Computed values

ZnBa₂Se₃ in No. 62 by Boltzmann equation in r²SCAN+rVV10 → share of the lattice thermal conductivity that is tunnelling between modes at 300 K by the Boltzmann equation in r2SCAN 9.93 %, ratio of the best direction's lattice thermal conductivity to the worst's at 300 K by the Boltzmann equation in r2SCAN 1.79, lattice thermal conductivity in its worst direction at 300 K by the Boltzmann equation in r2SCAN 1.20 W/(m K), mean width of the phonons, as a share of their frequency, at 300 K by the Boltzmann equation in r2SCAN 1.72 %, mean lattice thermal conductivity at 300 K by the Boltzmann equation in r2SCAN 1.52 W/(m K)
Sc2AlN in C2/c by r²SCAN → shear modulus 83 GPa, Young's modulus 198 GPa
Sb₄Te₂S in No. 166 by HSE06 with spin-orbit coupling → inversion energy by HSE06 (negative if inverted) -1.12 eV
Al₂PN in No. 164 by r²SCAN → formation energy -0.8 eV per atom
Fe₆MgGe₆ in No. 191 by r²SCAN → bulk modulus 127 GPa
HgLiI₃ in No. 36 by HSE06+D3 → calculated least direct gap 2.69 eV, density 5.98 g/cm³, energy above competing phases 9 meV/atom
AlFe₂B₂ MAB phase (041) by r²SCAN → surface energy 2.2 J/m²
ilmenite NaSbO3 in R-3, (0001) surface by r²SCAN → surface energy 0.3 J/m²
Ti₂Hg₃O₇ in No. 36 by r²SCAN+rVV10 → formation energy -1.8 eV per atom
trimanganese tetraoxide in No. 141 by r²SCAN+U → shear modulus 50 GPa, Young's modulus 133 GPa
zinc orthophosphate in No. 15 by r²SCAN+rVV10 → shear modulus 32 GPa, Young's modulus 79 GPa
CaZnTeS in R3m, (11-23) surface by r²SCAN → surface energy 0.5 J/m²
Ba5Sb2O2 in Ima2, (100) surface by r²SCAN+rVV10 → surface energy 0.5 J/m²
ZnLiKO₂ in No. 12 by r²SCAN+rVV10 → lattice thermal conductivity along a at 300 K by the Boltzmann equation in r2SCAN 3.74 W/(m K), lattice thermal conductivity along b at 300 K by the Boltzmann equation in r2SCAN 6.66 W/(m K), lattice thermal conductivity along c at 300 K by the Boltzmann equation in r2SCAN 3.30 W/(m K), free path beyond which half of the heat is carried at 300 K by the Boltzmann equation in r2SCAN 16.9 nm, mean lattice thermal conductivity with one isotope of each element at 300 K by the Boltzmann equation in r2SCAN 4.47 W/(m K), share of the heat-carrying phonons' scattering that is by four-phonon collisions at 300 K by the Boltzmann equation in r2SCAN 12.0 %
Cr₂MoB₄ in No. 71 by r²SCAN → shear modulus 215 GPa, Young's modulus 502 GPa
Cu₂SrBaO₄ in No. 123, start: r²SCAN+U by DFT (r²SCAN+U) → band gap of the r2SCAN+U run from which G0W0 starts 1.08 eV
rock-salt YN in Fm-3m by r²SCAN → density 5.83 g/cm³, energy above competing phases -332 meV/atom; vs lab value: density 5.89 g/cm³ (X-ray density)
K2Ti4O9 in C2/m by r²SCAN → magnetic moment 0.0 μB per atom
Mg4CdSe5 in R3m by r²SCAN+rVV10 → density 3.79 g/cm³, energy above competing phases 21 meV/atom, cohesive energy 3.51 eV/atom
tetragonal lithium indium oxide by HSE06+D3 → calculated least direct gap 4.41 eV, calculated band gap with spin-orbit coupling 3.62 eV, density 6.12 g/cm³, energy above competing phases -34 meV/atom; vs lab value: band gap 4.0 eV (tetragonal, powder, UV-vis diffuse reflectance)
1T-germanium diiodide by phonons at Γ and the response to a field (r²SCAN+rVV10) → static permittivity, as AMSET was given it 42.5, polar phonon's effective energy 20 meV
4H-strontium manganite by r²SCAN+U → largest atomic moment 2.51 μB, magnetisation 0.00 T, lead of parallel spins over the best other order -71 meV per magnetic atom; vs lab value: SrMnO3 (Pm-3m): ordered moment 2.6 μB (for Mn, 77 K, neutron diffraction)
Cd₃Te₂S (01-14) in No. 156 by r²SCAN → surface energy 0.3 J/m²
MgY₂BaO₅ (001) in No. 62 by r²SCAN → surface energy 1.4 J/m²
NiBiIO₆ in No. 163 by r²SCAN+U → shear modulus 63 GPa, Young's modulus 165 GPa
Y4MgS7 in Cm by r²SCAN+rVV10 → magnetic moment 0.0 μB per atom
orpiment (arsenic(III) sulfide) by HSE06 → calculated band gap 2.7 eV; vs lab value: band gap 2.5 eV (monoclinic)
InCu₄Ca (211) in No. 216 by PBEsol → surface energy 1.4 J/m²
Pd₂Mg in No. 62 by r²SCAN → width of the hyperbolic range of photon energy 0.00 eV, chroma C* 5.3, lightness L* 82, redness a* 0.00, yellowness b* 5, least plasma energy over polarisations 3.74 eV
ZrCuLiTe₃ in No. 62 by B3LYP → volume 29 Å³ per atom
tetragonal zircon BVO by r²SCAN → Debye mean of the sound speeds 2.67 km/s, highest sound speed in any direction 6.78 km/s, lowest sound speed in any direction 1.24 km/s, acoustic impedance of a polycrystal 33.1 MRayl, least lattice thermal conductivity at 300 K by Cahill's model 0.86 W/(m K)
Ca2NdNbO6 in Pc, temperature: 300 by Boltzmann equation in the hybrid HSE06 → mean lattice thermal conductivity at 300 K by the Boltzmann equation in HSE06 1.52 W/(m K), lattice thermal conductivity in its worst direction at 300 K by the Boltzmann equation in HSE06 1.46 W/(m K), ratio of the best direction's lattice thermal conductivity to the worst's at 300 K by the Boltzmann equation in HSE06 1.11, mean width of the phonons, as a share of their frequency, at 300 K by the Boltzmann equation in HSE06 5.69 %, share of the lattice thermal conductivity that is tunnelling between modes at 300 K by the Boltzmann equation in HSE06 42.29 %